{"compound": "hexagonal niobium diboride", "method": "r²SCAN", "electronic density of states near the Fermi level (within about 0.2 eV) [states/eV per atom]": 0.337, "average Fermi velocity [10⁵ m/s]": 8.421, "ħω_p (directional average) [eV]": 8.655, "Drude ħω_p (ab-plane component) [eV]": 8.525, "intraband plasma energy for polarisation parallel to the c axis [eV]": 8.908, "direction-averaged ρλ [10⁻¹⁶ Ω m²]": 6.028}
{"compound": "rock-salt ZrC", "space_group": "Fm-3m", "system": "+3% biaxial strain in the (001) plane", "method": "PBEsol", "electronic density of states near the Fermi level (within about 0.2 eV) [states/eV per atom]": 0.152, "average Fermi velocity [10⁵ m/s]": 5.445, "ħω_p (directional average) [eV]": 3.228, "Drude ħω_p (ab-plane component) [eV]": 3.259, "intraband plasma energy for polarisation parallel to the c axis [eV]": 3.163, "direction-averaged ρλ [10⁻¹⁶ Ω m²]": 29.59}
{"compound": "Ta3TiC2", "space_group": "P3m1", "method": "PBEsol", "electronic density of states near the Fermi level (within about 0.2 eV) [states/eV per atom]": 0.593, "ħω_p (directional average) [eV]": 3.228, "Drude ħω_p (ab-plane component) [eV]": 3.234, "intraband plasma energy for polarisation parallel to the c axis [eV]": 3.215, "direction-averaged ρλ [10⁻¹⁶ Ω m²]": 13.91, "(ρλ)_ab [10⁻¹⁶ Ω m²]": 14.24}
{"compound": "TaSiC2", "space_group": "P-6m2", "method": "PBEsol", "electronic density of states near the Fermi level (within about 0.2 eV) [states/eV per atom]": 0.410, "ħω_p (directional average) [eV]": 6.200, "Drude ħω_p (ab-plane component) [eV]": 6.077, "intraband plasma energy for polarisation parallel to the c axis [eV]": 6.439, "direction-averaged ρλ [10⁻¹⁶ Ω m²]": 8.821, "(ρλ)_ab [10⁻¹⁶ Ω m²]": 9.067}
{"compound": "Pt2Si (diplatinum silicide)", "space_group": "I4/mmm", "system": "-1.5% biaxial strain in the (001) plane", "method": "PW91", "electronic density of states near the Fermi level (within about 0.2 eV) [states/eV per atom]": 0.235, "average Fermi velocity [10⁵ m/s]": 11.20}
{"compound": "Cr3Si-type trimolybdenum silicide", "system": "on the lattice of Mo3Ge", "method": "PBE", "electronic density of states near the Fermi level (within about 0.2 eV) [states/eV per atom]": 0.507}
{"compound": "LaB6 (lanthanum hexaboride)", "space_group": "Pm-3m", "system": "+3% uniaxial strain along [001]", "method": "WC", "electronic density of states near the Fermi level (within about 0.2 eV) [states/eV per atom]": 0.137}
{"compound": "CsCdH3", "space_group": "Pm-3m", "method": "PBE+D3", "electronic density of states near the Fermi level (within about 0.2 eV) [states/eV per atom]": 0.072}
{"compound": "rock-salt indium monotelluride", "system": "at 6 GPa", "method": "r²SCAN", "electronic density of states near the Fermi level (within about 0.2 eV) [states/eV per atom]": 0.422, "average Fermi velocity [10⁵ m/s]": 10.63}
{"compound": "Al (aluminum)", "system": "+0.75% biaxial strain in the (001) plane", "measured": "unstrained Al (Fm-3m): plasma energy = 14.98 eV, plasma energy = 14.76 eV (Drude parameter), plasma energy = 15 eV, product of resistivity and mean free path = 7.6 10⁻¹⁶ Ω m² (single crystal, by Fuchs' model, residual resistivity against thickness)", "method": "PBE", "electronic density of states near the Fermi level (within about 0.2 eV) [states/eV per atom]": 0.386, "average Fermi velocity [10⁵ m/s]": 14.93, "ħω_p (directional average) [eV]": 12.49, "Drude ħω_p (ab-plane component) [eV]": 12.55, "intraband plasma energy for polarisation parallel to the c axis [eV]": 12.37, "direction-averaged ρλ [10⁻¹⁶ Ω m²]": 4.966}
{"compound": "Sr2PbO3", "space_group": "Immm", "method": "r²SCAN+rVV10", "electronic density of states near the Fermi level (within about 0.2 eV) [states/eV per atom]": 0.133}
{"compound": "D022 NbGa3", "method": "WC", "electronic density of states near the Fermi level (within about 0.2 eV) [states/eV per atom]": 0.158, "average Fermi velocity [10⁵ m/s]": 3.488}
{"compound": "fluorite-type LaH2", "space_group": "Fm-3m", "system": "+2% biaxial strain in the (001) plane", "method": "LDA", "electronic density of states near the Fermi level (within about 0.2 eV) [states/eV per atom]": 0.321, "average Fermi velocity [10⁵ m/s]": 5.037, "elastic strain energy [meV atom⁻¹]": 2.614, "avg. in-plane stress (+ = tension) [GPa]": 1.558}
{"compound": "Au (gold)", "measured": "plasma energy = 9.1 eV (Drude plasma energy)", "method": "PBEsol", "electronic density of states near the Fermi level (within about 0.2 eV) [states/eV per atom]": 0.284, "average Fermi velocity [10⁵ m/s]": 13.37, "ħω_p (directional average) [eV]": 8.932, "direction-averaged ρλ [10⁻¹⁶ Ω m²]": 8.364}
{"compound": "TiGa2", "space_group": "I4/mmm", "system": "on the lattice of TiAl2", "method": "PBEsol", "electronic density of states near the Fermi level (within about 0.2 eV) [states/eV per atom]": 0.482, "average Fermi velocity [10⁵ m/s]": 4.607, "ħω_p (directional average) [eV]": 4.801, "Drude ħω_p (ab-plane component) [eV]": 5.081, "intraband plasma energy for polarisation parallel to the c axis [eV]": 4.185, "direction-averaged ρλ [10⁻¹⁶ Ω m²]": 12.79}
{"compound": "Ti2NbCN2", "space_group": "I4mm", "method": "r²SCAN+SOC", "electronic density of states near the Fermi level (within about 0.2 eV) [states/eV per atom]": 0.302, "ħω_p (directional average) [eV]": 7.033, "Drude ħω_p (ab-plane component) [eV]": 8.034, "intraband plasma energy for polarisation parallel to the c axis [eV]": 4.396, "direction-averaged ρλ [10⁻¹⁶ Ω m²]": 7.775, "(ρλ)_ab [10⁻¹⁶ Ω m²]": 6.163}
{"compound": "Ti2YN", "space_group": "P63/mmc", "method": "PBEsol", "electronic density of states near the Fermi level (within about 0.2 eV) [states/eV per atom]": 1.074}
{"compound": "AgCd", "space_group": "Pm-3m", "method": "WC", "electronic density of states near the Fermi level (within about 0.2 eV) [states/eV per atom]": 0.250, "average Fermi velocity [10⁵ m/s]": 14.59}
{"compound": "SrSn2Sb2", "space_group": "P-3m1", "system": "on the lattice of SrZn2Sb2", "method": "PBE+D3(BJ)", "electronic density of states near the Fermi level (within about 0.2 eV) [states/eV per atom]": 0.385}
{"compound": "fcc titanium", "measured": "Ti (P63/mmc): plasma energy = 2.52 eV (Drude fit by eye to infrared optical constants)", "method": "LDA", "electronic density of states near the Fermi level (within about 0.2 eV) [states/eV per atom]": 1.583, "average Fermi velocity [10⁵ m/s]": 3.779, "ħω_p (directional average) [eV]": 6.380, "direction-averaged ρλ [10⁻¹⁶ Ω m²]": 4.943}
{"compound": "γ-titanium aluminide", "system": "-0.8% uniaxial strain along [110]", "method": "PBEsol", "electronic density of states near the Fermi level (within about 0.2 eV) [states/eV per atom]": 0.909, "average Fermi velocity [10⁵ m/s]": 3.681, "ħω_p (directional average) [eV]": 4.941, "direction-averaged ρλ [10⁻¹⁶ Ω m²]": 8.577, "elastic strain energy [meV atom⁻¹]": 0.351, "axial stress under uniaxial loading (tensile positive) [GPa]": -0.839}
{"compound": "Heusler ZrPd2Al", "method": "PBEsol", "electronic density of states near the Fermi level (within about 0.2 eV) [states/eV per atom]": 0.671, "average Fermi velocity [10⁵ m/s]": 4.075}
{"compound": "Ru5Pt", "space_group": "R32", "method": "PBEsol", "electronic density of states near the Fermi level (within about 0.2 eV) [states/eV per atom]": 0.832, "arithmetic mean of the Voigt and Reuss shear moduli [GPa]": 184.6, "Young's modulus E in the Hill approximation [GPa]": 469.0, "second-order elastic constant C11 [GPa]": 609.1, "second-order elastic constant C12 [GPa]": 201.2, "second-order elastic constant C13 [GPa]": 193.3}
{"compound": "rock-salt NbC", "space_group": "Fm-3m", "system": "at 6 GPa", "method": "RPBE", "electronic density of states near the Fermi level (within about 0.2 eV) [states/eV per atom]": 0.368, "average Fermi velocity [10⁵ m/s]": 8.071, "ħω_p (directional average) [eV]": 7.492, "direction-averaged ρλ [10⁻¹⁶ Ω m²]": 7.141}